Q: What does PET-MAD-S 1.6+D3(BJ) (machine-learned potential) give for Ba2HFI2 [P-4m2]?
A: The elastic stiffness c44 is 19.98 GPa, the Poisson's ratio ν$_{H}$ in the Hill approximation is 0.262, the speed of sound (longitudinal, polycrystalline) is 3.173 km s⁻¹, the transverse wave speed c$_{T}$ in a polycrystalline solid is 1.801 km s⁻¹ and the Debye temperature Θ$_{D}$ from the average sound velocity is 195.4 K.

Task: estimate the GGA-PBEsol result for PbTi$_{3}$ [Cmcm].
Answer: cell volume per atom 17.9 Å^3/atom

Task: estimate the HSE result for BaKSb [F$\bar{4}$3m].
Answer: computed bandgap energy 1.77 eV

Q: What does r²SCAN give for InAl4As4Sb [I-4m2]?
A: The heat of formation is -0.49 eV/atom.

Task: estimate the GGA-PBEsol result for S$_{2}$Se$_{3}$TeZn$_{6}$ [P1] (+1.5% uniaxial strain parallel to [001]) (remark: doubtful).
Answer: static relative permittivity 10.4

As measured, Sr2GeSe4 (Ama2) has a band gap of 2.0 eV (optical).
Task: estimate the DSH result for Sr2GeSe4 [Ama2].
Answer: computed bandgap energy 3.37 eV

Task: estimate the PET-OMAD-S (machine-learned potential) result for CuIr$_{2}$Zn$_{3}$ [Cmmm].
Answer: bulk modulus B 187 GPa

Task: estimate the MACE-MPA-0 (machine-learned potential) result for GeO$_{4}$Rh [Cmmm] (+1% uniaxial strain parallel to [010]).
Answer: lowest q = 0 optical phonon frequency ν$_{opt}$ (minus sign if imaginary) 83.23 cm-1

Q: What does GGA-PBEsol give for CsF$_{6}$HgNa [P312]?
A: The heat of formation is -1.76 eV/atom.

Task: estimate the PET-OMat-S (machine-learned potential) result for AsBa$_{3}$Br$_{3}$ [Pm$\bar{3}$m] (remark: without LO-TO splitting).
Answer: ω$_{max}$(Γ) 107 cm-1

When unstrained Mn3Pt (Pm-3m) is measured, the volume is 14.08 Å³/atom (diffraction).
Task: estimate the PET-OMat-S (machine-learned potential) result for L12 Mn$_{3}$Pt [Pm$\bar{3}$m] (-1.2% uniaxial strain parallel to [110]).
Answer: cell volume per atom 13.0 Å^3/atom

Q: What does MACE-MPA-0 (machine-learned potential) give for SeTeZn$_{2}$ [Cm]?
A: The Poisson's ratio ν$_{H}$ in the Hill approximation is 0.304, the speed of sound (longitudinal, polycrystalline) is 2.695 km s⁻¹, the transverse wave speed c$_{T}$ in a polycrystalline solid is 1.430 km s⁻¹ and the Debye temperature Θ$_{D}$ from the average sound velocity is 151.5 K.

Task: estimate the GGA-PBEsol result for CdCuGaS$_{3}$ [Cm] (-1.5% equibiaxial strain in (001)).
Answer: lowest q = 0 optical phonon frequency ν$_{opt}$ (minus sign if imaginary) 55.33 cm-1

Q: What does SevenNet-l3i5 (machine-learned potential) give for HfPtRuSb$_{2}$Ti [Cc]?
A: The heat of formation is -0.77 eV/atom.

Q: What does AM05 give for GeO$_{4}$Si [I4$_{1}$md]?
A: The computed smallest direct gap is 2.986 eV.

Task: estimate the PET-MAD-S 1.6 (machine-learned potential) result for Al$_{4}$As$_{3}$P [Pmm2] (-4.5% [001] uniaxial strain, lateral dimensions fixed).
Answer: strain energy E$_{s}$ 15.59 meV atom⁻¹ and σ (uniaxial, tension positive) -5.049 GPa

Q: What does SevenNet-0 (machine-learned potential) give for Ba$_{2}$SnZn [Fm$\bar{3}$m]?
A: The bulk modulus B is 19 GPa.

Q: What does LAK give for BrCl$_{5}$GeRb$_{2}$ [I4mm]?
A: The computed bandgap energy is 2.44 eV.

Task: estimate the GGA-PBEsol result for CdS$_{3}$Zn$_{2}$ [Cmc2$_{1}$] (remark: without LO-TO splitting).
Answer: ω$_{max}$(Γ) 332 cm-1

Task: estimate the SCAN+rVV10 result for aluminium niobate (AlNbO$_{4}$) [F$\bar{4}$3m].
Answer: computed bandgap energy 5.47 eV

Task: estimate the HSE result for Au$_{2}$KRbSe$_{2}$ [P$\bar{3}$m1].
Answer: computed bandgap energy 0.00 eV

Q: What does HSE give for GaGe5 [P-6m2]?
A: The DOS within ~0.2 eV of E$_{F}$ is 0.434 states/eV per atom.

Q: What does GGA-PBEsol give for B8 aluminum arsenide?
A: The lowest q = 0 optical phonon frequency ν$_{opt}$ (minus sign if imaginary) is 154.8 cm-1.

Task: estimate the HISS result for Ni$_{5}$V [Cmmm].
Answer: DOS within ~0.2 eV of E$_{F}$ 0.495 states/eV per atom

Task: estimate the r²SCAN result for NaYAs2O7 [C2] (+2% uniaxial strain along [100]).
Answer: strain energy E$_{s}$ 1.565 meV atom⁻¹ and σ (uniaxial, tension positive) 1.735 GPa

Task: estimate the PET-MAD-S 1.6 (machine-learned potential) result for Cu$_{3}$IrMg$_{4}$ [P4/mmm] (remark: without LO-TO splitting).
Answer: ω$_{max}$(Γ) 334 cm-1

Task: estimate the GGA-PBEsol result for As$_{2}$Ga$_{6}$InP$_{5}$ [R3m] (remark: without LO-TO splitting).
Answer: ω$_{max}$(Γ) 374 cm-1

Q: What does r2SCAN+rVV10 give for xenotime yttrium orthophosphate [I4$_{1}$/amd]?
A: The heat of formation is -3.36 eV/atom.

Task: estimate the HSE result for NTiZnZr [P2/m].
Answer: speed of sound (longitudinal, polycrystalline) 6.369 km s⁻¹, transverse wave speed c$_{T}$ in a polycrystalline solid 3.710 km s⁻¹ and Debye temperature Θ$_{D}$ from the average sound velocity 500.3 K

Q: What does HSE give for MgCd2Zn2S5 [Imm2] (+0.5% biaxial strain in the (001) plane)?
A: The lattice parameter a is 4.005 Å, the unit-cell parameter b is 4.006 Å, the length of lattice vector c is 28.29 Å, the density is 3.953 g/cm3, the average nearest-neighbor distance ⟨d$_{NN}$⟩ is 2.437 Å and the minimum first-shell distance around Cd is 2.530 Å.

Measurements on ZnGeAs2 (I-42d) find a band gap of 1.15 eV.
Task: estimate the HSE result for zinc germanium arsenide (ZnGeAs$_{2}$) [Pna2$_{1}$].
Answer: computed bandgap energy 1.06 eV

Q: What does SOGGA give for yttrium disilicide (YSi$_{2}$) [P6/mmm] (+1.6% [0001] uniaxial strain, lateral dimensions fixed) (remark: without LO-TO splitting)?
A: The ω$_{max}$(Γ) is 428 cm-1.